First-principles data

[SevenNet-0 (machine-learned potential)] Ni₂TaHf₃ in Fmm2, orthorhombic: V/N = 17 Å³/atom
[WC] potassium hexafluoroiridate(V) in R3̄m, rhombohedral: V/N = 16 Å³/atom
[r2SCAN+D3(BJ)] elemental phosphorus in Amm2, orthorhombic, -1% (001) biaxial strain: V/N = 21 Å³/atom; vs lab value: unstrained P (Cmce): volume = 19.03 Å³/atom (293 K, diffraction)
[r2SCAN] CaNiZn in Imma: V/N = 17 Å³/atom
[PBEsol] monoclinic wolframite-type copper(II) tungstate, +3% (010) biaxial strain (remark: not the ground state): V/N = 11 Å³/atom; vs lab value: unstrained CuWO4 (P-1): volume = 11.10 Å³/atom (diffraction)
[r2SCAN+SOC] La₂GeMoO₈ in I4̄, tetragonal: V/N = 14 Å³/atom
[B3LYP+SOC] Sn₂Ru₃Nb₂ in R3m, rhombohedral: V/N = 18 Å³/atom
[r2SCAN] Al₅Ga₂P₇ in R3m, rhombohedral: V/N = 20 Å³/atom
[PET-MAD-S 1.6 (machine-learned potential)] Al₂GaP₃ in Imm2, orthorhombic, +1% (001) biaxial strain: V/N = 21 Å³/atom
[PBEsol] SbRh₃ in Pm3̄m, cubic, -2.4% (001) biaxial strain: V/N = 15 Å³/atom
[HSE06] Al₂Pt₅La in I4/mmm, tetragonal: V/N = 17 Å³/atom
[r2SCAN+SOC] ZnPt₃CaSr in R3m, rhombohedral, -1.5% uniaxial strain parallel to [11̄00]: V/N = 19 Å³/atom
[vdW-DF2] RuCs₂Br₆ in Fm3̄m, cubic: V/N = 36 Å³/atom
[r2SCAN] BaScAgTeSe2 in Cmc21: V/N = 27 Å³/atom
[LAK] GaV₂C MAX phase: V/N = 12 Å³/atom
[TM] Mo₂V₃ in R3̄m, rhombohedral, -1.5% uniaxial strain parallel to [0001]: V/N = 14 Å³/atom
[EAM (force field)] hcp aluminium, -1.6% uniaxial strain parallel to [0001]: V/N = 17 Å³/atom; vs lab value: unstrained Al (Fm-3m): volume = 16.41 Å³/atom (diffraction)
[HSE12s] A15 AlV₃ (remark: doubtful): V/N = 14 Å³/atom
[PBEsol] Zn₂AuY₃ in P3̄m1, trigonal: V/N = 22 Å³/atom
[HSEsol] GdIr2Si2 in I4/mmm: V/N = 16 Å³/atom
[SCAN] ZrBaN₂ in P4/nmm, tetragonal: V/N = 18 Å³/atom
[PBEsol] PoGa₂S₄ in I4/m, tetragonal: V/N = 24 Å³/atom
[PBEsol] Cd₂SrP₂ in P3̄m1, trigonal: V/N = 23 Å³/atom
[r2SCAN+SOC] ordered Ba₂Zn₀.₅Cd₀.₅ in Cmmm, orthorhombic, -1.5% (001) biaxial strain: V/N = 45 Å³/atom
[r2SCAN] Pt₅Rh in C2/m, monoclinic, +1.2% uniaxial strain parallel to [100]: V/N = 15 Å³/atom
[HSE06] BaRaSe₂ in R3̄m, rhombohedral: V/N = 38 Å³/atom
[r2SCAN] ordered PbS₀.₂₅Se₀.₇₅ in R3̄m, rhombohedral: V/N = 29 Å³/atom
[EAM (force field)] AgPtZr₆ in Pm3̄, cubic: V/N = 22 Å³/atom
[PBEsol] Al₃CuTa₂ in R3̄m, rhombohedral: V/N = 15 Å³/atom
[PBEsol] silver metaborate in Cc, monoclinic: V/N = 14 Å³/atom
[TM] Sr2CdO3 in Immm: V/N = 16 Å³/atom
[PBEsol] ScSrSb in P4/nmm, tetragonal: V/N = 29 Å³/atom